Q: What does optB88-vdW give for orthorhombic TiOCl (Pmmn)?
A: The net magnetization is 0.00 μ_B/atom.

Task: estimate the r2SCAN+D3 result for tetragonal Mn₂Sb (remark: D3 may have made this false).
Answer: net magnetization 0.29 μ_B/atom
Measurements on it find a saturation moment per atom of 0.633 μB.

Q: What does PBE0 give for B1 TiC?
A: The elastic modulus C33 is 561 GPa, the elastic modulus C44 is 210 GPa and the elastic modulus C66 is 210 GPa.
In experiments on it, the C44 is 177 GPa (single crystal).

Q: What does LDA give for rhombohedral KBO₂ (R3̄c)?
A: The calculated electronic band gap is 4.27 eV.

Task: estimate the G0W0 and the Wannier-Mott model, for the lowest exciton, which may be dark or indirect result for layered Cs₃Sb₂I₉ (cell and ions relaxed in r2SCAN+rVV10) (remark: with the binding by the Wannier–Mott model).
Answer: calculated E_g,opt 2.28 eV
In experiments on it, the band gap is 2.05 eV (layered perovskite).

Q: What does RPBE give for tetragonal AgGaTe₂ (I4̄2d)?
A: The cell parameter a is 6.512 Å and the c lattice constant is 12.464 Å.
Experimentally, it has a = 6.301, c = 11.96 Å (chalcopyrite, 298 K).

Q: What does PBE+D3 give for rhombohedral Sb2Te3 (R-3m)?
A: The volume is 31.6 Å3/atom.
Experimentally, it has a volume of 31.24 Å³/atom (diffraction).

Task: estimate the HSE06+D3 result for rhombohedral Zn₂GeO₄ (R3̄).
Answer: calculated electronic band gap 4.13 eV
When Zn2GeO4 (R-3) is measured, the band gap is 4.68 eV.